Simulation summary

Compound	Space group	System	Theory	Remark	Result	experimental value
half-Heusler MgPtSb	F-43m	-	GGA-PBEsol	-	V/N 20.6 Å³/atom	-
tetragonal Na2WOCl5	I4mm	-	GGA-PBEsol	-	frequency of the lowest Γ-point optical mode (negative values denote imaginary frequencies) -71.13 1/cm	-
tetragonal Al4PAs3	P-4m2	+3% equibiaxial strain in (001)	GGA-PBEsol	-	elastic strain energy 12.97 meV per atom; direction-averaged in-plane stress σip (positive for tension) 3.041 GPa	-
orthorhombic Ga2Al3Sb3As2	Imm2	-	SCAN	doubtful: it includes the strain energy of another functional's geometry	heat of formation -0.30 eV atom⁻¹	-
orthorhombic Sc3SeP2	Immm	-	MACE-MPA-0 (machine-learned potential)	-	compression modulus 88 GPa	-
tetragonal ScAlN2	P-4m2	pressurized to 1.5 GPa	GW (G₀W₀@PBE)	-	calculated Eg 3.13 eV	-
hexagonal dihafnium sulfide (Hf2S)	P6_3/mmc	-	DFT-LDA	doubtful	DOS within ~0.2 eV of EF 0.456 states/eV per atom	-
BN	Fmm2	-	HSE	-	calculated direct band gap 5.892 eV	BN (hexagonal (layered), P63/mmc): smallest direct gap = 6.42 eV (film, 300 K, photocurrent excitation spectroscopy)
rhombohedral La2Rh	R-3m	-2.4% equibiaxial strain in (0001)	GGA-PBEsol	-	DOS within ~0.2 eV of EF 1.100 states/eV per atom; mean magnitude of the group velocity on the Fermi surface 3.454 10⁵ m/s; elastic strain energy 3.951 meV per atom; direction-averaged in-plane stress σip (positive for tension) -0.819 GPa	-
hexagonal SrCaNI	P6_3mc	-	r2SCAN+D4	without LO-TO splitting	maximum zone-center phonon frequency (no LO-TO splitting) 449 1/cm	-
stannite copper cadmium germanium selenide	-	ε_[100] = +1.6%, uniaxial	AM05	-	V/N 23.6 Å³/atom	-
rhombohedral RbInO2	R-3m	ε_[0001] = -1.5%, uniaxial	BEEF-vdW	-	V/N 16.3 Å³/atom	-
tetragonal GaB4As4Sb	I-4	-	PET-OMAD-S (machine-learned potential)	-	ΘD (elastic) 497.6 K	-
AlB2P3	P3m1	-0.75% uniaxial strain along [0001]	HSE	-	V/N 14.2 Å³/atom	-
monoclinic Sb2OSe2	C2/m	-	DFT-LDA	without LO-TO splitting	maximum zone-center phonon frequency (no LO-TO splitting) 589 1/cm	-
rhombohedral Al5N2PAs2	R3m	pressurized to 4 GPa	r²SCAN	-	frequency of the lowest Γ-point optical mode (negative values denote imaginary frequencies) 56.22 1/cm	-
orthorhombic Sr2CdO3	Imm2	+2.4% equibiaxial strain in (001)	r²SCAN	-	frequency of the lowest Γ-point optical mode (negative values denote imaginary frequencies) -26.38 1/cm	-
rhombohedral CaAg2Ga	R-3m	-	HSE	-	ΘD (elastic) 227.1 K	-
orthorhombic ScNiC2	Amm2	-	DFT-LDA	without LO-TO splitting	maximum zone-center phonon frequency (no LO-TO splitting) 1410 1/cm	-
B4 zinc oxide	-	applied [0001]–[11-20] shear of +3%	GGA-PBEsol	without LO-TO splitting	maximum zone-center phonon frequency (no LO-TO splitting) 532 1/cm	ZnO (P63mc): highest zone-centre phonon = 552 cm⁻¹ (the silent B1 mode, at 10 K, by inelastic neutron scattering, on a single crystal)
tetragonal Rb2CrBr4	I4/mmm	-	HSE	-	magnetic moment per atom 0.57 μB/atom	-
tetragonal AlRu	P4/mmm	-	r2SCAN+SOC	-	V/N 13.3 Å³/atom	AlRu (Pm-3m): volume = 13.39 Å³/atom (diffraction)
orthorhombic HfIrCu	Cmcm	-0.75% equibiaxial strain in (010)	rVV10	-	DOS within ~0.2 eV of EF 0.542 states/eV per atom	-
fergusonite lutetium tantalate	C2/c	-	vdW-DF-cx	-	calculated Eg 4.04 eV	-